Computed values

compound & space group & case & experiment & functional & remark & result \\
\hline
TiTaAl6 & P4/mmm & - & - & r2SCAN & - & net magnetization 0.0 μB/atom \\
YUPt6 & P4/mmm & - & - & r2SCAN & the magnetic order is undecided & net magnetization 0.2 μB/atom \\
IrSn2 & Fm-3m & - & - & r2SCAN & - & ρ 11.04 g/cc; ΔE vs. competing phases -45 meV atom⁻¹; cohesive energy (E_coh) 4.81 eV atom⁻¹; N(E_F) 0.41 per eV per atom \\
beta-Rb2C2O4 & - & - & - & derived from HSE06, and from the study of self-trapping (r2SCAN+rVV10, with the carrier's self-interaction removed), with any spin-orbit correction & - & theoretical conduction band minimum relative to the small hole polaron level, with any spin-orbit correction to E_g 1.49 eV \\
MgTa2O6 & Pbcn & - & MgTa2O6 (P42/mnm): band gap = 4.28 eV (absorption edge in optical transmission) & HSE06 & - & theoretical band gap 5.8 eV \\
ZnFeCrO4 spinel & Imma & neutral missing oxygen atom, O-rich regime & - & r2SCAN+U & - & defect formation energy 4.8 eV \\
La4N3F & Cmmm & - & - & r2SCAN+rVV10 & - & formation energy per atom -2.0 eV atom⁻¹ \\
CaCu4Ag(010) surface & Cmmm & - & - & r2SCAN & - & surface energy 1.1 J/m² \\
TaNb2Re & Immm & - & - & r2SCAN & - & net magnetization 0.0 μB/atom \\
cubic Cs3AlF6 & - & - & - & r2SCAN+rVV10 & - & shear elastic modulus 15 GPa; modulus of elasticity in tension 39 GPa \\
zinc-blende BeS & F-43m & - & - & HSE06 & - & theoretical E_g^dir 6.78 eV \\
AgZnGaSe3 & C222_1 & - & - & r2SCAN+rVV10 & - & ρ 5.59 g/cc; ΔE vs. competing phases 13 meV atom⁻¹; cohesive energy (E_coh) 3.27 eV atom⁻¹ \\
Pt7InSi2 & I4/mmm & - & - & RPBE & - & H adsorption energy (RPBE) -0.35 eV \\
NaAu4Ga2 & P21/c & neutral Na vacancy & - & r2SCAN & - & change in total cell magnetization due to one vacancy 0.00 Bohr magnetons \\
Ta8W56N & I4mm & no spin & - & r2SCAN & - & theoretical band gap 0.0 eV \\
Zn2SnGeN4 & Pmn21 & - & - & the study of doping limits (r2SCAN, against HSE06's band edges) & - & E_CBM − E_pin for n-type doping -0.32 eV; p-type doping limit above the VBM 0.74 eV; larger of the n-type and p-type doping limits 0.74 eV \\
Ta2NiSe7 & C2/m & - & - & r2SCAN+rVV10 & - & shear elastic modulus 24 GPa; modulus of elasticity in tension 59 GPa \\
Mg4VO5 & I4/m & ion: Na, by: interstitial, directions: 1 & - & HSE06 (on a learned potential's structures, which DFT didn't relax again where its forces were small, with any size correction from that potential's own relaxations, and in HSE06's lattice) & here with no correction for the supercell's size & HSE06 migration barrier of interstitial Na along the lowest-energy path 0.475 eV \\
ScZr5N6 & C2/m & - & - & PBEsol & - & net magnetization 0.0 μB/atom \\
wurtsalt ZnZrN2 & P3m1 & - & - & a search for surface states (r2SCAN) & a learned potential puts a cut that couldn't be used 0.15 J/m² lower & theoretical energy depth to which empty surface states extend into the bandgap 0.15 eV; theoretical energy by which filled surface states extend into the bandgap 0.00 eV; theoretical energy range of the band gap covered by surface states 0.15 eV \\
scheelite SrWO4 & - & - & bulk modulus = 64 GPa & r2SCAN+rVV10 & - & bulk elastic modulus 78 GPa \\
CsAlBr4 & Pnma & - & volume = 38.05 Å³/atom (293 K, diffraction) & r2SCAN+rVV10 & - & average volume per atom 36 Å3/atom \\
NiIn15Se16S8 & Cm & - & - & r2SCAN+rVV10 & - & net magnetization 0.0 μB/atom \\
BaCaGe & Pnma & - & - & HSE06 & - & theoretical E_g^dir 0.67 eV; theoretical E_g^SOC 0.66 eV \\